{"formula": "delafossite GaCuO2", "sg": "R-3m, No. 166", "xc": "hybrid DFT (HSE06)", "computed maximum gap around the Fermi energy [eV]": 2.427, "computed HOMO-LUMO gap [eV]": 2.427, "experiment": "band gap = 2.55 eV (powder, optical absorption)"}
{"formula": "SrBa2Cl6", "sg": "P-62m, No. 189", "xc": "hybrid DFT (HSE06)", "computed maximum gap around the Fermi energy [eV]": 5.711, "computed HOMO-LUMO gap [eV]": 5.711}
{"formula": "CuLaBaS3", "sg": "Pnma, No. 62", "case": "point defect Cd_Cu, site fraction 1/8", "xc": "optPBE-vdW", "computed maximum gap around the Fermi energy [eV]": 1.146, "computed HOMO-LUMO gap [eV]": 0.000}
{"formula": "CaH2O2", "sg": "P-3m1, No. 164", "xc": "hybrid DFT (HSE06)", "computed maximum gap around the Fermi energy [eV]": 6.028, "computed HOMO-LUMO gap [eV]": 6.028}
{"formula": "InNaSb", "sg": "P1, No. 1", "xc": "hybrid DFT (HSE06)", "computed maximum gap around the Fermi energy [eV]": 0.264, "computed HOMO-LUMO gap [eV]": 0.264}
{"formula": "chalcopyrite AgAlSe2", "sg": "I-42d", "case": "S substituting for Se, 1 in 16", "xc": "DD-r2SCANH", "computed maximum gap around the Fermi energy [eV]": 2.809, "computed HOMO-LUMO gap [eV]": 2.809, "experiment": "undoped AgAlSe2 (chalcopyrite, I-42d): band gap = 2.55 eV"}
{"formula": "GeBrAt", "sg": "P3m1, No. 156", "xc": "hybrid DFT (HSE06)", "computed maximum gap around the Fermi energy [eV]": 2.388, "computed HOMO-LUMO gap [eV]": 2.388}
{"formula": "ordered Hf0.75Zr0.25S1.5Se0.5", "sg": "Pm, No. 6", "case": "neutral point defect V_Se (next to 1 Hf and 2 Zr), cell size N_atoms = 24", "xc": "DD-RSH-CAM", "remark": "doubtful: the moment doesn't fit the electron count, so bands are partly filled on this k-mesh", "computed maximum gap around the Fermi energy [eV]": 0.627, "computed HOMO-LUMO gap [eV]": 0.000, "net μ_spin per cell [μ_B]": 1, "largest local spin magnetic moment μ_spin [μ_B]": 0.106}